Calculated properties

Task: estimate the DFT (r2SCAN) result for monoclinic Sn3Pb3SeS5 (space group Cm) (biaxial ε∥ = -1.5%, (100) plane) (remark: without LO-TO splitting).
Answer: top zone-centre optical mode 238 cm^-1

Q: What does DFT-PBEsol give for AgAlO2 (space group P63/mmc) (remark: without LO-TO splitting)?
A: The top zone-centre optical mode is 782 cm^-1.
In experiments on AgAlO2 (3-layer polytype, R-3m), the highest zone-centre phonon is 711 cm⁻¹ (powder, Raman).